First-principles data

trigonal BiPd₂Te₃ in P-3m1 / r2SCAN+rVV10 / ρ 8.87 g/cm3 / decomposition energy (negative if stable) 22 meV per atom / atomization energy per atom 3.49 eV atom⁻¹ / DOS at EF 0.51 per eV per atom
monoclinic Mg₂N₃Ta in C2/c / r2SCAN / calculated smallest direct band-gap energy Eg,dir 2.74 eV
rhombohedral Co₂NbPd in R-3m / r2SCAN / volume 13.2 Å^3/atom
orthorhombic Co₂Th₃Tl₂ in Cmmm / r2SCAN / G 30 GPa / Young's modulus E 81 GPa
orthorhombic BaIn₂Pt in Cmcm, (112) slab / r2SCAN / work function φ 3.24 eV
trigonal BiIn₂Se in P-3m1 / r2SCAN+rVV10 / volume 33.7 Å^3/atom
Cs2CuMnCl6 in C2/m / r2SCAN / incompressibility 16 GPa
orthorhombic perovskite CaO₃Ru / r2SCAN / maximum local moment m_max 1.14 Bohr magnetons / saturation magnetic polarisation Js 0.41 T / magnitude of the spin polarization at the Fermi level 100 % / min(E_non-FM) − EFM 35 meV per magnetic atom
As2O3 in P21 / diffusion Monte Carlo on cohesion (with LDA's fixed nodes, against r2SCAN+rVV10) / cohesive energy correction ΔE_coh from diffusion quantum Monte Carlo -0.09 eV atom⁻¹
double perovskite Ba2YSbO6 in Fm-3m / r2SCAN / G 86 GPa / Young's modulus E 216 GPa
cubic Ga₂Gd₃Ni₆ in Im-3m / r2SCAN (remark: the magnetic order is undecided) / maximum local moment m_max 7.09 Bohr magnetons / saturation magnetic polarisation Js 1.49 T / magnitude of the spin polarization at the Fermi level 17 % / min(E_non-FM) − EFM 3 meV per magnetic atom
zinc blende BeTe / diffusion Monte Carlo on cohesion (with LDA's fixed nodes, against r2SCAN) / cohesive energy correction ΔE_coh from diffusion quantum Monte Carlo -0.10 eV atom⁻¹
LiV(PO4)F in P-1 / r2SCAN+U+rVV10 (remark: the magnetic order is undecided) / maximum local moment m_max 1.55 Bohr magnetons / saturation magnetic polarisation Js 0.27 T / min(E_non-FM) − EFM 0.0 meV per magnetic atom
orthorhombic B₄Mn₂Mo in Immm, (015) slab / r2SCAN / work function φ 4.55 eV
LiCuTe in F-43m / r2SCAN / formation energy from the elements -0.56 eV atom⁻¹
CaZn2N2 in P-3m1 / r2SCAN / G 90 GPa / Young's modulus E 221 GPa
hexagonal HfMn₂ in P6₃/mmc / r2SCAN / incompressibility 93 GPa
BeFeTe2 in P-4m2 / r2SCAN+rVV10 / maximum local moment m_max 3.22 Bohr magnetons / saturation magnetic polarisation Js 0.00 T / min(E_non-FM) − EFM -298 meV per magnetic atom
ilmenite-type MnSnO3 in R-3 / r2SCAN+U / volume 12.1 Å^3/atom [measured: volume 12.02 Å³/atom (diffraction)]
monoclinic S₇Y₅ in C2/m / r2SCAN / incompressibility 82 GPa
DyFe5Al7 in Imm2 / r2SCAN / formation energy from the elements -0.36 eV atom⁻¹
rhombohedral O₃Sc₂ in R-3c / r2SCAN / ρ 3.92 g/cm3 / decomposition energy (negative if stable) 37 meV per atom / atomization energy per atom 7.14 eV atom⁻¹ [measured: O3Sc2 (Ia-3): cohesive energy 7.03 eV per atom (with the zero-point motion left in, extrapolated to 0 K, from enthalpies of formation and atomisation); O3Sc2 (cubic, Ia-3): density 3.864 g/cm³ (298 K)]
trigonal CTaV in P3m1 / r2SCAN / formation energy from the elements -0.58 eV atom⁻¹
rhombohedral AsGaSZn in R3m / r2SCAN / incompressibility 74 GPa
monoclinic AsCu₃S₂Se₂ in C2 / r2SCAN / G 30 GPa / Young's modulus E 80 GPa
K2ZnSiTe4 in I-42m / HSE06, with r2SCAN's spin-orbit correction / calculated bandgap of the PV cell absorber 1.53 eV
HfFe4As2 in P42/mnm, (110) surface / r2SCAN / surface energy γ 1.26 J/m²
Al2SeS2 in Cc / derived from diffusion Monte Carlo on cohesion (with LDA's fixed nodes) and from the RPA on formation and cohesion (on r2SCAN's orbitals) / cohesive energy missed by the RPA 0.20 eV atom⁻¹
orthorhombic AuGa in Pnma / r2SCAN / formation energy from the elements -0.22 eV atom⁻¹
rhombohedral Nb₃O₆Ti in R-3 / the RPA on a reaction (on r2SCAN's orbitals) / average discharge voltage to a 0.05 V cutoff vs. Li metal (RPA) 0.88 V
hexagonal Hf₂N₃Ti in P6₃/mmc / r2SCAN / incompressibility 268 GPa
cubic AlCuLi₂ in F-43m / r2SCAN / calculated bandgap energy 0.00 eV